{"compound": "CdPbSeTe", "space_group": "P3m1, No. 156", "system": "(11-20) surface, 4.6 Å film", "method": "GGA-PBE", "ionisation energy [eV]": 5.02}
{"compound": "ordered GaAlSi0.75Ge0.25O5", "space_group": "P1, No. 1", "method": "GGA-PBEsol", "remark": "doubtful: it includes the strain energy of another functional's geometry", "ΔE_f [eV/atom]": -2.46}
{"compound": "beta-AuSe", "system": "neutral point defect V_Se, 36-atom cell, Se-rich", "method": "r²SCAN+D3(BJ)", "remark": "doubtful: it includes the strain energy of another functional's geometry", "E_f [eV]": 1.70}
{"compound": "LaNi2SiGe", "space_group": "Fmm2, No. 42", "method": "revPBE", "remark": "doubtful", "DOS within ~0.4 eV of E_F [states/eV per atom]": 0.730}
{"compound": "PtPdGeSi", "space_group": "P21/m, No. 11", "system": "(001) surface, 12.2 Å film", "method": "RPBE", "DOS within ~0.2 eV of E_F [states/eV per atom]": 0.335}
{"compound": "wurtzite InN", "system": "(10-10) surface, 6.1 Å film", "method": "PET-OMAD-S (machine-learned potential)", "surface energy σ [J m⁻²]": 1.25}
{"compound": "NiCoO2", "space_group": "R-3m", "system": "Fe substituting for Co, 1 in 7", "method": "GGA-PBEsol", "energy of substitution [eV]": -0.10}
{"compound": "PdSeO3", "system": "neutral point defect V_O (3-fold site) in a sheet, 20-atom cell, from the pure elements", "method": "MACE-MPA-0 (machine-learned potential)", "E_f [eV]": 2.44}
{"compound": "ordered Hf0.5Ti0.5S2", "space_group": "P21212, No. 18", "method": "GGA-PBE", "bulk modulus K [GPa]": 60}
{"compound": "MnCoAs", "space_group": "Pmm2", "system": "(100) surface, 8.8 Å film", "method": "LDA", "remark": "doubtful: it includes the strain energy of another functional's geometry", "surface energy σ [J m⁻²]": 1.98}
{"compound": "Ge2SiC", "space_group": "P3m1, No. 156", "method": "LDA", "DOS within ~0.2 eV of E_F [states/eV per atom]": 0.197}
{"compound": "rhombohedral Bi", "method": "GGA-PBEsol", "average volume per atom [A^3/atom]": 34.4, "experiment": "volume 35.39 Å³/atom (diffraction)"}
{"compound": "Cd3F2Br4", "space_group": "I4/mmm, No. 139", "method": "PBE+D3", "average volume per atom [A^3/atom]": 30.6}
{"compound": "BaSrF4", "space_group": "R-3m", "system": "(11-20) surface, 6.4 Å film", "method": "GGA-PBEsol", "E_vac − E_CBM [eV]": 0.95}
{"compound": "zinc blende ZnTe", "system": "(110) surface, 15.0 Å film", "method": "GGA-PBEsol", "calculated VBM–CBM gap [eV]": 1.60, "experiment": "bulk ZnTe (cubic, F-43m): band gap 2.2 eV (298 K)"}
{"compound": "InGaSSe", "space_group": "P3m1", "system": "sheet, 2 layers", "method": "PET-MAD-S 1.6+D3(BJ) (machine-learned potential)", "cleavage energy E_cl [J m⁻²]": 0.32}
{"compound": "Co2AlSi2", "space_group": "P-3m1", "system": "(11-20) surface, 5.8 Å film", "method": "GGA-PBE", "DOS within ~0.2 eV of E_F [states/eV per atom]": 0.586}
{"compound": "HfNbCN", "space_group": "P-6m2, No. 187", "system": "point defect O_C, 1 in 8", "method": "SevenNet-l3i5 (machine-learned potential)", "energy of substitution [eV]": -3.33}
{"compound": "ordered W0.5Mo0.5Si2", "space_group": "Cmmm, No. 65", "system": "(010) surface, 7.9 Å film", "method": "GGA-PBE", "E_vac − E_F [eV]": 4.43}
{"compound": "h-MgO", "space_group": "P63/mmc", "system": "(0001) surface, 8.5 Å film", "method": "HSE06", "E_vac − E_CBM [eV]": 1.91, "experiment": "MgO (Fm-3m): electron affinity 1.2 eV"}
{"compound": "Nb2CN", "space_group": "P3m1, No. 156", "system": "(11-20) surface, 4.9 Å film", "method": "PW91", "E_vac − E_F [eV]": 3.93}
{"compound": "HfNb3N4", "space_group": "Pm-3m, No. 221", "method": "SevenNet-l3i5 (machine-learned potential)", "ΔE_f [eV/atom]": -1.15}
{"compound": "ordered Ge0.2Si0.8", "space_group": "Cm, No. 8", "system": "neutral point defect V_Si (site 7 of 8), 30-atom cell", "method": "r²SCANh", "calculated highest occupied to lowest unoccupied eigenvalue gap [eV]": 0.000}
{"compound": "NaLi2N3O6", "space_group": "Imm2, No. 44", "method": "r²SCAN", "remark": "doubtful: it includes the strain energy of another functional's geometry", "ΔE_f [eV/atom]": -0.95}
{"compound": "In2Ga2AlAs5", "space_group": "R3m", "method": "GGA-PBEsol", "lowest q = 0 optical phonon frequency ν_opt (minus sign if imaginary) [1/cm]": 34.00}
{"compound": "NaMo3S3", "space_group": "P63/m", "system": "(0001) surface, 4.4 Å film", "method": "GGA-PBE", "ionisation energy [eV]": 4.14}
{"compound": "AlN", "space_group": "Fm-3m", "method": "GGA-PBE", "average volume per atom [A^3/atom]": 8.4, "experiment": "AlN (P63mc): volume 10.43 Å³/atom (diffraction)"}
{"compound": "CoNiGeSi", "space_group": "P21, No. 4", "system": "(001) surface, 13.8 Å film", "method": "GGA-PBE", "E_vac − E_F [eV]": 4.48}
{"compound": "WVC2", "space_group": "Pmm2, No. 25", "system": "point defect B_C (next to 4 V and 2 W), 6.25% B", "method": "GGA-PBE", "a-axis lattice constant [Å]": 2.790, "unit cell dimension b [Å]": 2.881, "cell parameter along the c axis [Å]": 4.988, "mean dopant-site bond length (CN = 6) [Å]": 2.207, "volumetric strain based on volume per atom [%]": 0.641}
{"compound": "orthorhombic NiGe", "space_group": "Pnma", "method": "WC", "DOS within ~0.2 eV of E_F [states/eV per atom]": 0.300}
{"compound": "ilmenite LiNbO3", "system": "(0001) surface, 18.9 Å film", "method": "CHGNet 0.3.0+D3(BJ) (machine-learned potential)", "surface energy σ [J m⁻²]": 0.49}
{"compound": "Zr2Hf2CN3", "space_group": "I4/mmm, No. 139", "method": "PET-OMAD-S (machine-learned potential)", "ΔE_f [eV/atom]": -1.75}